Simulation summary

PET-MAD-S 1.6 (machine-learned potential) run on antifluorite Na2S [Fm-3m], at 3 GPa finished: cell volume per atom = 21.1 Å³ per atom; vs experimental value: Na2S (Fm-3m) at ambient pressure: volume 23.39 Å³/atom (diffraction)
PBEsol run on c-BP, +1.5% biaxial strain in the (001) plane finished: cell volume per atom = 11.8 Å³ per atom; vs experimental value: unstrained BP (F-43m): volume 11.68 Å³/atom (diffraction)
RPBE run on diamond-cubic Ge [Fd-3m] finished: cell volume per atom = 24.6 Å³ per atom; vs experimental value: volume 22.64 Å³/atom (298 K, diffraction)
LDA run on MoPt [Pmma] finished: cell volume per atom = 14.7 Å³ per atom
PBE run on antiperovskite Ti3InC [Pm-3m, cubic] finished: cell volume per atom = 15.3 Å³ per atom
PBEsol run on HfTaNb2C4 [P4/mmm, tetragonal] finished: cell volume per atom = 11.3 Å³ per atom
optB88-vdW run on Al2InN3 [P-3m1, trigonal] finished: cell volume per atom = 10.1 Å³ per atom
PBEsol run on Ga4SbP3 [P-43m, cubic] finished: cell volume per atom = 22.0 Å³ per atom